## tetragonal Rh6TiV (space group P4/mmm, tetragonal)
r²SCAN results
average net Bader charge per Ti atom: 1.56 e
average net Bader charge per V atom: 1.30 e
average net Bader charge per Rh atom: -0.48 e

## Ce(OH)2F (space group P21/m)
HSE06 results
theoretical direct gap E_g^dir: 3.77 eV

## monoclinic BaBiSe3 (space group C2/m, monoclinic)
r²SCAN results
r2SCAN gap without SOC: 1.19 eV
experiment: BaBiSe3 (orthorhombic BaBiSe3 type, P212121): band gap = 0.9 eV (powder, 300 K, diffuse reflectance)

## Ac2ZnMnO6 (space group C2/m)
r2SCAN+U results
EFG tensor eigenvalue V_zz for Zn: 0.36 ×10²¹ V/m²
η_Q(Zn): 0.60
absolute value of the nuclear quadrupole coupling constant of zinc: 1.07 MHz
highest nuclear quadrupole resonance frequency of zinc: 0.301 MHz
EFG tensor eigenvalue V_zz for Mn: -0.119 ×10²¹ V/m²
η_Q(Mn): 0.48

## tetragonal Ge4InPt3Sr2 (space group P-4m2, tetragonal)
r²SCAN results
spectral width of the indefinite-permittivity range: 0.00 eV
average interband contribution to Im(ε) in the 800–2500 nm range: 27

## SrYNiSe3 (space group C2/m)
r²SCAN results
DOS at the Fermi level: 0.23 per eV per atom

## Na3CaMg3AlF14 (space group R-3m)
r²SCAN results
EFG tensor eigenvalue V_zz for Na: -1.97 ×10²¹ V/m²
η_Q(Na): 0.28
absolute value of the nuclear quadrupole coupling constant of sodium: 4.96 MHz
highest nuclear quadrupole resonance frequency of sodium: 2.51 MHz
EFG tensor eigenvalue V_zz for Ca: -5.16 ×10²¹ V/m²
η_Q(Ca): 0.00

## tetragonal Ca2Cu4PSi3 (space group P4mm, tetragonal)
r²SCAN results
11 component of the elastic stiffness tensor in Voigt notation: 188 GPa
12 component of the elastic stiffness tensor in Voigt notation: 40.0 GPa
13 component of the elastic stiffness tensor in Voigt notation: 66.7 GPa
33 component of the elastic stiffness tensor in Voigt notation: 194 GPa
44 component of the elastic stiffness tensor in Voigt notation: 74.9 GPa
66 component of the elastic stiffness tensor in Voigt notation: 49.7 GPa

## monoclinic In4LaZn (space group P2_1/m, monoclinic)
r²SCAN results
number of electrons in occupied 5s states per In atom: 1.2
E_F-referenced center of mass of the occupied In 5s partial DOS: -5.45 eV
number of electrons in occupied 5p states per In atom: 2.1
E_F-referenced center of mass of the occupied In 5p partial DOS: -3.27 eV

## orthorhombic AuBaLaTe3 (space group Pnma, orthorhombic)
r2SCAN+rVV10 results
nearest-neighbour bond length d(Au–Te): 2.76 angstrom
nearest-neighbour bond length d(La–Te): 3.18 angstrom
nearest-neighbour bond length d(Ba–Te): 3.48 angstrom

## LaYSc (space group P4/nmm)
r²SCAN results
maximum integrated spin magnetization within an atomic sphere: 0.20 Bohr magnetons

## tetragonal Ga2Ni9Ru (space group P4/mmm, tetragonal)
r²SCAN results
Curie point: 670 K
mean-field critical temperature: 1060 K
paramagnetic Curie–Weiss temperature: 949 K
bandwidth of the spin-wave dispersion: 1050 meV

## monoclinic Na2NpO6Rb3 (space group C2/m, monoclinic)
r²SCAN results
number of electrons in occupied 4p states per Rb atom: 5.9
centre of gravity of the occupied Rb 4p states with respect to the top of the valence band: -9.95 eV
number of electrons in occupied 6d states per Np atom: 1.8
centre of gravity of the occupied Np 6d states with respect to the top of the valence band: -2.65 eV
number of electrons in occupied 5f states per Np atom: 3.5
centre of gravity of the occupied Np 5f states with respect to the top of the valence band: -1.60 eV

## monoclinic Ag3GaS3 (space group P2_1/c, monoclinic)
r²SCAN results
⟨V_Bader⟩(Ag): 19.7 Å³
⟨V_Bader⟩(Ga): 12.2 Å³
⟨V_Bader⟩(S): 24.3 Å³

## BaAg2Ga2 (space group P4/nmm)
r²SCAN results
spectral width of the indefinite-permittivity range: 0.00 eV
average interband contribution to Im(ε) in the 800–2500 nm range: 37

## MnC6H2O4N2·2H2O (space group P-1)
r2SCAN+rVV10 results
maximum integrated spin magnetization within an atomic sphere: 4.20 Bohr magnetons

## rhombohedral F12Rb6Ru (space group R-3, rhombohedral)
r²SCAN results
⟨V_Bader⟩(Rb): 27.5 Å³
⟨V_Bader⟩(Ru): 9.4 Å³
⟨V_Bader⟩(F): 18.6 Å³

## tetragonal AcAsIrO (space group P4/nmm, tetragonal)
r²SCAN results
Ac 6d partial density of states at the Fermi level per eV per Ac atom: 0.17
Ac 5f partial density of states at the Fermi level per eV per Ac atom: 0.078
Ir 5d partial density of states at the Fermi level per eV per Ir atom: 0.40
As 4s partial density of states at the Fermi level per eV per As atom: 0.010
As 4p partial density of states at the Fermi level per eV per As atom: 0.34
O 2p partial density of states at the Fermi level per eV per O atom: 0.037

## monoclinic C4Ca4NNi3 (space group C2/m, monoclinic)
r²SCAN results
d_NN(C–C): 1.30 angstrom
nearest-neighbour bond length d(Ni–C): 1.78 angstrom
nearest-neighbour bond length d(Ni–N): 1.81 angstrom
nearest-neighbour bond length d(Ca–N): 2.49 angstrom
nearest-neighbour bond length d(Ca–C): 2.55 angstrom

## monoclinic ordered Ba0.5Sr0.5O2 (space group C2/m, monoclinic)
r²SCAN results
electron effective mass: 0.73 m0

## orthorhombic Co2CuZr2 (space group Immm, orthorhombic)
r²SCAN results
E_f: -0.19 eV per atom

## Cu3Sn (space group P63/mmc)
r²SCAN results
shear modulus G: 44.2 GPa
elastic modulus (E): 118 GPa
Poisson's ratio: 0.34
calculated density: 9.14 g/cm^3
bulk modulus (K): 122 GPa
elastic anisotropy index Aᵁ: 0.34
experiment: Cu3Sn (Pmmn): shear modulus = 41.69 GPa (293 K, from Young's modulus and Poisson's ratio measured in compression), bulk modulus = 113.8 GPa (ultrasonic pulse-echo); Cu3Sn (orthorhombic Cu3Ti type, Pmmn): density = 8.9 g/cm³; Cu3Sn (phase not stated): Young's modulus = 141 GPa (intermetallic grain in 78Bi-14Cu-8Sn solder, nanoindentation), Poisson's ratio = 0.3 (296 K)

## tetragonal CGaHfTi2 (space group P4/mmm, tetragonal)
r²SCAN results
E_f: -0.65 eV per atom

## tetragonal Al5RhY (space group P4/mmm, tetragonal)
r²SCAN results
abs. cross section per particle volume (small sphere in water, 400–700 nm): 15 μm²/μm³
abs. cross section per particle volume (small sphere in water, 700–1350 nm): 6.3 μm²/μm³